First-principles data

According to r2SCAN+U, Bi2MnGaO6 in P1 (remark: without LO-TO splitting) has a highest zone-center phonon of 681 cm-1.
According to r2SCAN+rVV10, CuC6O4N8H4 in P-1 (remark: without LO-TO splitting) has a highest zone-center phonon of 3233 cm-1.
At the DFT-r2SCAN level, CuMg3O4 in Cmmm (remark: without LO-TO splitting) shows a highest zone-center phonon of 585 cm-1.
At the r2SCAN+rVV10 level, CuI in P-3m1 (remark: without LO-TO splitting) shows a highest zone-center phonon of 169 cm-1. Measurements on CuI (F-43m) find a highest zone-centre phonon of 133 cm⁻¹ (single crystal, 80 K, Raman).
At the r2SCAN+U level, Zn2CoWO6 in R3 (remark: without LO-TO splitting) shows a highest zone-center phonon of 820 cm-1.
According to r2SCAN+rVV10, Ce(HPO3)2 in P-3m1 (remark: has imaginary modes; without LO-TO splitting) has a highest zone-center phonon of 2491 cm-1.
According to DFT-r2SCAN, wurtsalt ZnZrN2 (remark: without LO-TO splitting) has a highest zone-center phonon of 688 cm-1.
According to DFT-r2SCAN, MgSc2SnO6 in R3 (remark: without LO-TO splitting) has a highest zone-center phonon of 650 cm-1.
According to DFT-r2SCAN, In4Sn3O12 in P1 (remark: without LO-TO splitting) has a highest zone-center phonon of 714 cm-1.
According to r2SCAN+U, Mg6CrO8 in Fm-3m (remark: has imaginary modes; without LO-TO splitting) has a highest zone-center phonon of 643 cm-1.
At the DFT-r2SCAN level, ScNb3(PO4)6 in R3 (remark: without LO-TO splitting) shows a highest zone-center phonon of 1294 cm-1.
According to r2SCAN+rVV10, FeSb2Se4 in C2/m (remark: without LO-TO splitting) has a highest zone-center phonon of 236 cm-1.
At the r2SCAN+rVV10 level, AgMnP2S6 in C2 (remark: has imaginary modes; without LO-TO splitting) shows a highest zone-center phonon of 573 cm-1.
At the DFT-r2SCAN level, CaSi2B2O8 in P-1 (remark: without LO-TO splitting) shows a highest zone-center phonon of 1220 cm-1. When CaSi2B2O8 (Pnma) is measured, the highest zone-centre phonon is 1175 cm⁻¹ (Raman).
According to DFT-r2SCAN, Cd2P3Cl in C2/c (remark: without LO-TO splitting) has a highest zone-center phonon of 469 cm-1.
At the r2SCAN+U level, Ca2MnFeO5 in Pnma (remark: without LO-TO splitting) shows a highest zone-center phonon of 760 cm-1.